First-principles data

Task: estimate the r²SCAN result for Al1 Pd7 (space group Fm-3m).
Answer: a-axis length 7.779 Å, density 10.89 g/cm^3 and mean nearest-neighbour (NN) spacing 2.750 Å

Task: estimate the GW (G0W0 from PBE) result for Ge1 O4 Si1 (space group C2221).
Answer: calculated bandgap energy 7.45 eV

Task: estimate the GW (G0W0 from PBEsol) result for Li2 O2 Sr1 (space group I41/amd).
Answer: calculated bandgap energy 4.71 eV

Q: What does PBEsol give for Pt1 Rh1 W6 (space group P4/mmm) (+1% uniaxial strain along [001])?
A: The volume per atom is 15.3 Å³ per atom.

Q: What does LDA give for Fe3 N8 (space group R-3m) (spins parallel)?
A: The volume per atom is 8.6 Å³ per atom.

Q: What does r²SCAN give for Co3 Mo1 Si4 (space group R3) (-1% biaxial strain in the (0001) plane)?
A: The calculated bandgap energy is 0.00 eV.

Task: estimate the r²SCAN result for Ag2 Nb1 O4 Tl1 (space group I-42m) (remark: doubtful: it relaxed to a cell whose proportions differ from the given one's by over 8%).
Answer: formation energy -1.49 eV per atom

Task: estimate the vdW-DF-C09 result for Ge1 S4 Sb1 Sc1 (space group R3m).
Answer: formation energy -1.01 eV per atom

Task: estimate the rVV10 result for La2 O1 S2 (space group P4/nmm) (remark: doubtful: the gap is so narrow that the bands may be crossed or inverted).
Answer: calculated lowest direct band-gap energy E_dir 0.084 eV

Q: What does rVV10 give for β-stannous selenide (at 1 GPa)?
A: The volume per atom is 27.4 Å³ per atom.
When SnSe (Fm-3m) at ambient pressure is measured, the volume is 27.27 Å³/atom (diffraction).

Q: What does r2SCAN+D4 give for C2HCl5 (space group Pnma)?
A: The effective mass of electrons is 1.78 m₀.

Task: estimate the PBEsol result for Nb2 O9 Pb4 (space group P63/m).
Answer: formation energy -1.89 eV per atom

Task: estimate the LDA result for Bi5 Ir2 O12 (space group C2/m) (+1.5% shear strain between [001] and [010]).
Answer: average DOS within approximately ±0.4 eV of the Fermi level 0.324 states/eV per atom

Task: estimate the HSE06 result for Ga2 La1 Rh2 (space group P4/nmm).
Answer: formation energy -1.00 eV per atom

Task: estimate the r²SCAN result for Ba4 O12 Ru2 Ta1 Zr1 (space group R-3m).
Answer: magnetic moment 0.15 μB/atom

Q: What does HSE06 give for CdZnTiSe4 (space group I-4)?
A: The formation energy is -0.87 eV per atom.